DFT results

tetragonal B2NP [#115] (under an applied pressure of 2 GPa) was studied in DFT-HSE06, where its calculated smallest direct gap equals 1.419 eV.
cubic Lu4O [#221] was studied in OFR2, where its V/N equals 21 Å3/atom.
Within r²SCAN+rVV10, cubic RuCoAl2 [#225] is found to have a V/N of 12 Å3/atom.
Within SevenNet-l3i5 (machine-learned potential), tetragonal Fe3CoMn2 [#123] (under an applied pressure of 10 GPa) (remark: without LO-TO splitting) is found to have a highest optical phonon frequency at Γ of 434 cm^-1.
Within r²SCAN+rVV10, monoclinic SiC2O4 [#15] is found to have an E_form of -1.2 eV/atom.
Within GFN1-xTB (tight binding), 2H-WSe2 [#194] (ε_biax = +3% in the (0001) plane) is found to have an E_strain of 20.29 meV/atom and an average in-plane stress (tensile positive) of 5.463 GPa.
hexagonal K2CO3 [#193] was studied in DFT-r2SCAN, where its V/N equals 15 Å3/atom. Experiment gives K2CO3 (P21/c) a volume of 15.71 Å³/atom (diffraction).
tetragonal GaBP2 [#115] (ε_biax = -1.2% in the (110) plane) was studied in DFT-PBEsol, where its cell parameter a equals 3.468 Å, its lattice parameter c equals 5.070 Å, its crystal density equals 3.881 g/cc, its mean nearest-neighbour distance equals 2.093 Å, its shortest P–neighbor distance in the first coordination shell equals 2.032 Å and its distance from phosphorus to the furthest atom in its first coordination sphere equals 2.277 Å.
tetragonal LiAuMoO4 [#82] was studied in DFT-r2SCAN, where its E_form equals -1.6 eV/atom.
Within MACE-MPA-0 (machine-learned potential), cubic Ta3Pt [#223] is found to have a Hill shear modulus of 105.1 GPa, an isotropic Young's modulus in the Voigt–Reuss–Hill (VRH) scheme of 282.9 GPa, an elastic stiffness c11 of 493.6 GPa, an elastic stiffness c12 of 210.6 GPa, an elastic stiffness c44 of 86.06 GPa and a Poisson's ratio (Voigt–Reuss–Hill average) of 0.345.
Within SevenNet-0 (machine-learned potential), MAX-phase V2CGe (+1.12% [1-100]/[11-20] shear strain) is found to have an E_strain of 0.170 meV/atom and a shear stress τ of 0.408 GPa.
tetragonal Nb2TaIr [#131] was studied in WC, where its N(E) within ~0.2 eV of E_F equals 0.620 states/eV per atom.
rhombohedral Ca2PdAl3 [#166] was studied in MACE-MPA-0 (machine-learned potential), where its bulk modulus B equals 66 GPa.
Within DFT-HSE06, tetragonal Sc3Pd2Ni [#123] is found to have a V/N of 17 Å3/atom.
orthorhombic TaV2Mn [#71] was studied in DFT-PBEsol (remark: without LO-TO splitting), where its highest optical phonon frequency at Γ equals 295 cm^-1.
Within DFT-r2SCAN, wurtzite-stannite Cu2ZnSnSe4 is found to have a V/N of 23 Å3/atom. Measurements on Cu2ZnSnSe4 (I-42m) find a volume of 22.93 Å³/atom (diffraction).
monoclinic Li2ZnSnSeTe3 [#8] was studied in DFT-r2SCAN, where its ⟨d_NN⟩ (Li site, 4-fold coordination) equals 2.684 Å.
Within DFT-HSE06, rhombohedral CdS [#160] (ε_biax = +1.5% in the (0001) plane) is found to have a V/N of 26 Å3/atom. As measured, unstrained CdS (F-43m) has a volume of 24.81 Å³/atom (diffraction).
tetragonal Zr2InAl [#123] (ε_biax = -1% in the (100) plane) was studied in DFT-HSE06, where its lowest optical-branch frequency at the BZ center (negative for an imaginary mode) equals 104.5 cm^-1.
Within HISS, rhombohedral HgCd3S3Te [#160] (constrained to the HgZn3S3Te lattice) is found to have a calculated smallest direct gap of 0.560 eV.
Within DFT-HSE06, rhombohedral MnRu2Sb [#166] is found to have a net spin moment of 0.0 μB/atom.
orthorhombic Pb3ZnSeTe3 [#38] was studied in DFT-HSE06, where its calculated smallest direct gap equals 1.186 eV.
Within vdW-DF2, rhombohedral HfMnCu3Zn [#160] (remark: not the ground state) is found to have a calculated energy gap of 0.0 eV.
tetragonal InGaTe2 [#123] (under an applied pressure of 3 GPa) was studied in MVS, where its N(E) within ~0.2 eV of E_F equals 0.388 states/eV per atom.
C49-TiSi2 was studied in PBEsol+DMFT, where its calculated energy gap equals 0.0 eV. Experiment gives it a band gap of 0 eV (C49, metallic, no gap).
orthorhombic MnCo4Cd2In [#47] was studied in DFT-PBEsol, where its v_L (polycrystal) equals 4.666 km/s, its isotropic aggregate V_S equals 2.298 km/s and its Θ_D (elastic) equals 321.7 K.
Within DFT-r2SCAN, monoclinic Ba2HgBiSb [#11] is found to have a mean nearest-neighbour (NN) separation for bismuth of 3.124 Å.
monoclinic Pb2Sn2HgTe5 [#8] was studied in BEEF-vdW, where its E_form equals -0.3 eV/atom.
tetragonal TiZn2Si [#123] (ε_biax = +2% in the (001) plane) was studied in HSEsol (remark: without LO-TO splitting), where its highest optical phonon frequency at Γ equals 316 cm^-1.
Within r²SCAN+rVV10, rhombohedral SrPt4O8 [#166] is found to have a V/N of 15 Å3/atom.
Within DFT-r2SCAN, Ta2Nb2CN [Pm] is found to have a V/N of 14 Å3/atom.
monoclinic SnBr2 [#12] was studied in DFT-HSE06, where its calculated energy gap equals 2.5 eV. As measured, SnBr2 (Pnma) has a band gap of 3.5 eV (single crystal, 300 K, optical absorption).